DFT results

## ordered ZrSe1.5S0.5, two-dimensional crystal, in-plane strain: -3%, biaxial
DFT (PBEsol) results
calculated E_g: 0.00 eV

## Rb2Ca2AsSb (space group P4mm, No. 99)
r2SCAN meta-GGA results
calculated E_g: 2.05 eV

## ordered Sn0.5Si0.5C (space group P6_3mc, No. 186), -1% strain applied along the [0001] axis
DFT (PBEsol) results
calculated E_g: 1.09 eV

## Sr2RuBiO6 (space group P4/mmm, No. 123)
DFT (PBE) results
calculated E_g: 0.00 eV

## AgCuCoSn (space group Pmm2, No. 25), [010]–[100] shear strain: +4.5%
DFT (PBEsol) results
calculated E_g: 0.00 eV

## ordered GeS0.5Te0.5 (space group Cm, No. 8)
GW (G₀W₀@PBE) results
calculated E_g: 0.43 eV

## alpha-anhydrous magnesium chloride (space group R-3m, No. 166), biaxial ε_∥ = +2.4%, (0001) plane
GW (G₀W₀@PBE) results
calculated E_g: 7.79 eV
observed: unstrained MgCl2 (R-3m): band gap 9.2 eV

## Ag2InGaTe4 (space group I-4, No. 82)
DFT (PBE) results
remark: doubtful: the gap is so narrow that the bands may be crossed or inverted
calculated E_g: 0.13 eV
observed: AgGa0.5In0.5Te2 (alloy, I-42d): band gap 1.16 eV (film, 295 K, optical absorption edge)

## Zr2GeSiO8 (space group P-4m2), -1.5% biaxial strain in the (100) plane
DFT (PBEsol) results
calculated E_g: 4.79 eV

## Ag2InScO4 (space group P-3m1, No. 164), biaxial ε_∥ = +2%, (0001) plane
GW (G₀W₀@PBE) results
calculated E_g: 1.99 eV

## Cd5S2Se2Te (space group I-4m2, No. 119), +1.5% equibiaxial strain in (100), other strain components zero
r2SCANh results
calculated E_g: 1.35 eV

## Na3Ag2 (space group P4/mmm), +3% shear strain between [100] and [001]
DFT (PBE) results
calculated E_g: 0.00 eV